Computed values

fluorite-type barium dibromide by RPA@r2SCAN => E_form -2.66 eV atom⁻¹; vs experiment: BaBr2 (Pnma): formation enthalpy -757.2 kJ/mol (quoted from a thermochemical compilation)
trigonal Pd2PtIn3 (space group P-3m1, No. 164) by PET-OMAD-S (machine-learned potential) => compression modulus 132 GPa
rhombohedral Pb5SSe3Te (space group R3m, No. 160) by SevenNet-l3i5 (machine-learned potential) => compression modulus 45 GPa
tetragonal Ca2Au2SeTeF2 (space group P4mm, No. 99) by HISS => calculated lowest direct bandgap 1.443 eV, hole conductivity effective mass (directional harmonic mean) 0.734 m0
trigonal BaPb2Te3 (space group P-3m1, No. 164) by LDA (VWN) => calculated lowest direct bandgap 1.180 eV
tetragonal Y6Zn3HgIn2 (space group I4mm, No. 107) by r2SCAN+SOC => density of electronic states g(E) within roughly 0.4 eV on either side of the Fermi level 0.654 states/eV per atom, mixing enthalpy with respect to P4/mmm Y3Zn2In and P4/mmm Y3Hg2In 3.510 meV per atom
trigonal AgAuIn2 (space group P-3m1, No. 164) by rSCAN => density of electronic states g(E) within roughly 0.2 eV on either side of the Fermi level 0.403 states/eV per atom, avg. Fermi velocity vF 10.60 10⁵ m/s
tetragonal Ti3Mo2Zn (space group P4/mmm, No. 123) by DFT (LDA) => E_form -0.17 eV atom⁻¹
hexagonal KAgF2 (space group P6_3/mmc, No. 194) by DFT (r2SCAN) => total (electronic + ionic) dielectric constant 7.6
Pb4CdTe5 (space group I4/m) by N12-SX => calculated lowest direct bandgap 1.527 eV
InPbSb2 (space group R-3m) by hybrid DFT (HSE06) => c13 43.74 GPa, c33 71.76 GPa, c44 33.10 GPa, Poisson's ratio (Voigt–Reuss–Hill average) 0.322, polycrystalline P-wave velocity 3.199 km/s, vt (polycrystal) 1.638 km/s
tetragonal BaCd2PtSi (space group I4mm, No. 107) by DFT (LDA) => calculated bandgap 0.00 eV
VAu2 (space group Cmcm) by DFT (r2SCAN) => magnetization M 0.00 μB/atom
Rb2Li2SSe (space group P4mm), on the lattice of K2Li2SSe by DFT (r2SCAN) => calculated lowest direct bandgap 3.613 eV
cubic HfCu3Se4 (space group P-43m, No. 215) by DFT (r2SCAN) => E_form -0.63 eV atom⁻¹
LuSc2In2N5 (space group Imm2) by DFT (r2SCAN) => average volume per atom 12.3 Å3/atom
orthorhombic ScYN2 (space group Pmm2, No. 25) by PET-OMat-S (machine-learned potential) => compression modulus 170 GPa
tetragonal RhCu (space group P4/nmm, No. 129) by PET-OMAD-S (machine-learned potential) => E_form 0.03 eV atom⁻¹
HgGa4P4Se (space group R3m) by hybrid DFT (HSE06) => E_form -0.45 eV atom⁻¹
rhombohedral ordered InSe0.75S0.25 (space group R3m, No. 160) by r2SCAN+D3(BJ) => a 3.985 Å, lattice parameter c 50.14 Å, ρ_calc 5.261 g cm⁻³, ⟨dNN⟩ 2.613 Å, min. Se–1NN distance 2.633 Å, maximum distance from Se to its first-shell neighbors 2.635 Å
orthorhombic NiAl2 (space group Cmmm, No. 65) by hybrid DFT (HSE06) => average volume per atom 13.1 Å3/atom
monoclinic MgCuGaSe3 (space group Cm, No. 8) by evGW0@r2SCAN => calculated bandgap 1.20 eV
cubic BaSrMnWO6 (space group F-43m, No. 216) by TASK => magnetization M 0.50 μB/atom
Mg2Zn4S2TeSe3 (space group C2) by HISS (remark: doubtful: it includes the strain energy of another functional's geometry) => mixing enthalpy with respect to Imm2 MgZn2SSe2 and Imm2 MgZn2STe2 0.715 meV per atom